Calculated properties

* Ga4YN5 (#166): SevenNet-0 (machine-learned potential) bulk modulus B_0 227 GPa
* zinc blende ZnSe, +1% biaxial strain in the (001) plane, other dimensions held: GGA-PBE (remark: without LO-TO splitting) maximum zone-center phonon frequency (no LO-TO splitting) 189 1/cm; vs measured: unstrained ZnSe (zinc blende, F-43m): highest zone-centre phonon = 205 cm⁻¹ (powder, 300 K, Raman scattering)
* ScTaO4 (scandium tantalate) (#30), -1.6% uniaxial strain along [001]: GGA-PBEsol V/N 11.5 A^3/atom
* MoTaS3Se (#156): r2SCAN+rVV10 density of states within about 0.2 eV of the Fermi energy 0.392 states/eV per atom
* W4S3Se4Te (Cm), +1.6% uniaxial strain along [010], other dimensions held: PBE0@PBE calculated smallest valence-to-conduction band gap at the same k-point 2.275 eV
* MoSSe, isolated sheet, -2% biaxial strain in its plane: PBE+SOC (remark: doubtful) E_vac − E_CBM 3.54 eV
* ordered Sn1.5Ge1.5N4 (#5), +1% uniaxial strain along [100]: r²SCAN energy relative to the unstrained structure 0.635 meV per atom, uniaxial stress (+ tensile, − compressive) 1.836 GPa
* ordered In0.25Ga0.25Al0.5Sb (#1), Cm order with 54% unlike pairs: r²SCAN V/N 30.7 A^3/atom
* GaInBSb3 (#8), +2% uniaxial strain along [010]: GGA-PBE lattice parameter a 22.69 Å, b lattice parameter 4.281 Å, cell parameter along the c axis 6.882 Å, ρ 5.571 g/cm³, average distance from each atom to its closest neighbor 2.521 Å, shortest bond length from In to its first coordination sphere 2.778 Å
* Mn3La2Ge2Si4 (#63): GGA-PBE maximum spin magnetic moment on a single atom 2.390 Bohr magnetons
* ordered InSe0.75S0.25 (#187): PBE+D3(BJ) hole effective mass (harmonic mean over directions) 0.131 m₀, total energy with respect to the P3m1 configuration with 17% unlike-atom pairs -0.068 meV per atom
* ZrGe4SiN8 (#160): LDA (remark: doubtful: it includes the strain energy of another functional's geometry) formation energy per atom -0.63 eV atom⁻¹